Simulation summary

Crystal, Space group, Case, Theory, Remark, Result, experimental value
purple plague (AuAl₂), "Fm3̄m, no. 225", -, PBE, -, bulk elastic modulus 105 GPa, -
BiCu₄As₃S₄, "Pm, no. 6", (001) in-plane biaxial strain of -0.8%, SevenNet-l3i5 (machine-learned potential), -, volume 20.8 Å³ per atom, -
NbTa₄TiC₆, "P3m1, no. 156", "ε_[0001] = +2.4%, uniaxial", PBEsol, -, mean density of states in a window of roughly ±0.4 eV centred on E_F 0.319 states/eV per atom; E_strained − E_unstrained 8.837 meV atom⁻¹; uniaxial tensile stress (negative in compression) 10.75 GPa, -
BiNaO₂, "R3̄m, no. 166", (101̄0) in-plane biaxial strain of +1.5%, SevenNet-0+D3(BJ) (machine-learned potential), -, E_strained − E_unstrained 2.522 meV atom⁻¹; average in-plane stress (σ_xx + σ_yy)/2 (tensile > 0) 1.753 GPa, -
Cu₃Ni, "Fm3̄m, no. 225", -, PBE, -, density 8.869 g/cm3; avg. NN distance r_NN 2.475 angstrom; cell length a 5.716 angstrom; avg. NN distance at the Ni site (8 neighbors) 2.475 angstrom, -
CuAu-I-type PdMn, -, -, PBEsol, -, volume 14.0 Å³ per atom, volume 14.84 Å³/atom (diffraction)
ScLiN₂I₂, "P2₁/c, no. 14", -, PBEsol, -, density 3.416 g/cm3; avg. NN distance r_NN 2.113 angstrom; cell length a 5.190 angstrom; unit-cell parameter b 7.802 angstrom; lattice parameter c 8.020 angstrom; angle β between the conventional lattice vectors a and c 92.35 deg, -
TaNbS3Se, P3m1, -, rev-vdW-DF2, -, volume 20.2 Å³ per atom, -
LiNaO₈Cl₂, "Amm2, no. 38", (100) in-plane biaxial strain of -2.4%, PET-OMat-S (machine-learned potential), -, E_strained − E_unstrained 2.428 meV atom⁻¹; average in-plane stress (σ_xx + σ_yy)/2 (tensile > 0) -1.313 GPa, -
Ge₅Si, "P3m1, no. 156", "(112̄0) biaxial strain, ε_∥ = +2.25%, ε_⊥ = 0", PBE, -, E_strained − E_unstrained 10.94 meV atom⁻¹; average in-plane stress (σ_xx + σ_yy)/2 (tensile > 0) 3.227 GPa, -
CoAgTe4, P21/c, -, PET-OMat-S (machine-learned potential), -, ΔH_f -0.11 eV atom⁻¹, -
CoAgCu3, I4mm, -, EAM (force field), -, bulk elastic modulus 115 GPa, -
WSnS₂Se₂, "Cm, no. 8", -, r2SCAN, doubtful: it includes the strain energy of another functional's geometry, ΔH_f -0.40 eV atom⁻¹, -
CuNiHf₂, "Amm2, no. 38", (001) in-plane biaxial strain of +0.5%, PBE, -, volume 16.8 Å³ per atom, -
Ge₃Si, "R3m, no. 160", (112̄0) in-plane biaxial strain of -2.4%, PBE, -, min. optical phonon freq. at Γ (imag. as negative) 62.54 1/cm, -
trigonal selenium, "P3₁21, no. 152", -, rVV10, -, electron effective mass 0.13 mₑ, -
Al₂Ta₃Ti₃C₄, "P3̄m1, no. 164", "[11̄00], [0001] shear strain component = +1.5%", PBEsol, -, avg. NN distance r_NN 2.234 angstrom; shortest Ta–X distance (X in the first shell) 2.132 angstrom; distance from tantalum to the furthest atom in its first coordination sphere 2.224 angstrom, -
PtHfSSe₃, "P3m1, no. 156", "[112̄0], [0001] shear strain component = +3%", LDA, -, calculated band gap 0.00 eV, -
Zn2STe, R3m, -, MACE-MPA-0 (machine-learned potential), without LO-TO splitting, highest phonon wavenumber at q = 0 (without LO–TO splitting) 260 1/cm, -
silver aluminum sulfide (AgAlS₂), "P3m1, no. 156", "ε_[11̄00] = +1%, uniaxial", PBEsol, -, calculated band gap 1.76 eV, "unstrained AgAlS2 (chalcopyrite, I-42d): band gap 3.13 eV"
tantalum pentoxide (Ta₂O₅), "Pbam, no. 55", -, TPSS, -, calculated band gap 3.03 eV, Ta2O5 (phase not stated): band gap 4.0 eV
sodium tetrafluoroantimonate (NaSbF₄), "R3̄m, no. 166", -, PET-MAD-S 1.6 (machine-learned potential), without LO-TO splitting, highest phonon wavenumber at q = 0 (without LO–TO splitting) 434 1/cm, -
rutile HfO2, P42/mnm, -, r2SCAN, -, second-order elastic constant C44 109.2 GPa; Hill-averaged Poisson ratio 0.294, HfO2 (phase not stated): Poisson's ratio 0.2
Ga₄ZnCdO₈, "F4̄3m, no. 216", -, optB88-vdW, -, volume 11.4 Å³ per atom, -